Calculated properties

- rock-salt PbTe (Fm-3m): r2SCAN+rVV10 volume per atom 34.2 A^3/atom [measured: volume 33.36 Å³/atom (120 K, diffraction)]
- Si3GeC2O4 (C2): PBE+D3(BJ) volume per atom 11.1 A^3/atom
- Sc4GaN5 (No. 12): PET-MAD-S 1.6 (machine-learned potential) volume per atom 10.9 A^3/atom
- B2NP (No. 8): GFN1-xTB (tight binding) volume per atom 8.8 A^3/atom
- LiBiO3 (No. 167): SevenNet-0 (machine-learned potential) volume per atom 12.7 A^3/atom
- K2AgNbS4 (No. 70): SevenNet-l3i5 (machine-learned potential) volume per atom 29.2 A^3/atom [measured: volume 27.62 Å³/atom (diffraction)]
- In6As2Sb3P (No. 8): PBE volume per atom 26.8 A^3/atom
- In6AlGaP8 (No. 1): PBE volume per atom 24.9 A^3/atom
- NiCuAl (No. 156): MACE-MPA-0 (machine-learned potential) volume per atom 12.4 A^3/atom
- alpha-quartz SiO2: Vashishta (force field) volume per atom 12.6 A^3/atom [measured: volume 12.58 Å³/atom (298 K, diffraction)]
- Mg3ZnSn2Si2O12 (No. 146): MACE-MPA-0+D3(BJ) (machine-learned potential) volume per atom 10.2 A^3/atom
- In3AlO6 (No. 8): r²SCAN volume per atom 12.1 A^3/atom
- Si2SnGe (No. 115): r²SCAN volume per atom 24.3 A^3/atom
- TiZrO4 (I-4m2): PBE volume per atom 13.1 A^3/atom
- Zn2SeS (No. 115): PBEsol volume per atom 20.7 A^3/atom
- NiAg3Al6 (No. 164): PBEsol volume per atom 16.4 A^3/atom